Calculated properties

* AlIn3P4 (Amm2): PBE0@PBE computed band gap 2.6 eV [measured: AlIn3P4 (alloy, P63mc): band gap = 2.05 eV (nanostructure, 300 K, cathodoluminescence)]
* Mn2AlSb (P21), (001) surface, 9.9 Å film: PBE net moment 1.4 μB per atom
* Ir2Pd3 (Immm), (001) surface, 13.6 Å film: PBE density of states within about 0.2 eV of the Fermi level 1.467 states/eV per atom
* Co2NiCu2 (Immm): PBEsol density of states within about 0.2 eV of the Fermi level 0.934 states/eV per atom, spin polarisation near the Fermi level -61.20 %, largest spin moment on one atom 1.650 μB
* ZrHfO4 (Pmmn): HSE06@PBE computed band gap 6.2 eV
* B1 YN, (001) facet, 12.1 Å thick film: PET-OMat-S (machine-learned potential) surface energy 1.0 J/m²
* MnNi (R-3m), (10-10) facet, 3.5 Å thick film: r²SCAN (remark: doubtful) work function 4.6 eV
* MoSeTe (R3m), two-dimensional crystal, 3 layers thick: SevenNet-0+D3(BJ) (machine-learned potential) cleavage energy 0.6 J/m²
* NiAs-type VP (P6_3/mmc), (10-10) facet, 5.3 Å thick film: WC work function 4.9 eV
* Ca2InN (Cmcm), (001) surface, 5.0 Å film: PBE work function 3.0 eV
* Ni9Fe2Mn (P-3m1): PBEsol lattice constant a 4.943 Å, lattice constant c 6.057 Å, density 9.003 g/cm³, mean distance to the nearest neighbour 2.462 Å, shortest distance between two atoms 2.458 Å
* MoTi (Cmmm), (010) facet, 11.5 Å thick film: SevenNet-0 (machine-learned potential) surface energy 2.3 J/m²
* Ti2CN (R-3m): PBEsol lattice constant a 3.002 Å, lattice constant c 14.74 Å, density 5.272 g/cm³, mean distance to the nearest neighbour 2.123 Å, shortest distance between two atoms 2.121 Å
* ZrTiH4 (C2/m), neutral O interstitial, 24-atom cell: r²SCAN largest shift of a host atom 2.270 Å
* Si3Ge5 (Cm): MS2 (remark: doubtful: it includes the strain energy of another functional's geometry) energy of mixing from Si and Ge in the C2/m structure 28.61 meV/atom
* Al9WTi2 (P4/mmm): PBEsol lattice constant a 3.968 Å, lattice constant c 11.68 Å
* Li2ZnSnSe4 (I-4), Bi substituting for Zn, 1 in 4: PBE substitution energy 2.0 eV
* InGa2Al2Sb5 (R3m), (11-20) surface, 6.7 Å film: r²SCAN ionization potential 4.9 eV
* AlGa4As5 (I-4), neutral arsenic vacancy (VAs) (next to 4 Ga), 30 atoms per supercell, pure elements as reference: PET-OMAD-S (machine-learned potential) defect formation energy 3.0 eV
* chalcopyrite GaAgSe2, (110) facet, 4.2 Å thick film: vdW-DF2 ionization potential 6.2 eV
* NiCo (R-3m): PBEsol volume 10 Å³ per atom
* AlScO3 (R3c): MACE-MPA-0 (machine-learned potential) elastic constant C44 101.5 GPa, highest zone-centre vibration of the computed cell 693.9 cm⁻¹, Poisson's ratio (Hill average) 0.260, longitudinal speed of sound in a polycrystal 8.927 km/s, transverse speed of sound in a polycrystal 5.085 km/s, elastic Debye temperature 780.6 K [measured: AlScO3 (perovskite, Pnma): longitudinal speed of sound = 10.08 km/s (isotropic aggregate), transverse speed of sound = 5.72 km/s (isotropic aggregate)]
* WC-type TaN, (11-20) facet, 8.8 Å thick film: PBEsol surface energy 3.5 J/m²
* AlSb (I-4m2), (100) facet, 10.9 Å thick film: PBE work function 4.2 eV [measured: AlSb (zincblende, F-43m): work function = 4.86 eV]
* Cd6S5Te (P1): BLYP+D3 (remark: doubtful) hole mass (harmonic mean over directions) 0.324 m_e
* InScO3 (R-3): PBEsol volume 12 Å³ per atom
* ZrO2 (P42/nmc), N substituting for O, 1 in 16: SCAN net spin moment of the cell 1 μB, largest spin moment on one atom 0.497 μB
* SrCl2, (010) film, about 13 Å thick: revPBE+D3(BJ) ionization potential 7.4 eV
* TiMoN2 (P-3m1), (10-10) surface, 4.9 Å film: SevenNet-0 (machine-learned potential) surface energy 1.1 J/m²
* Ti2CO2 (I-4m2), two-dimensional crystal, 3 layers thick: LDA electron affinity 6.2 eV
* In2AlAs2Sb (Imm2): SevenNet-0 (machine-learned potential) volume 30 Å³ per atom
* CaSiTe3 (R3m): r2SCAN+rVV10 density of states within about 0.2 eV of the Fermi level 0.677 states/eV per atom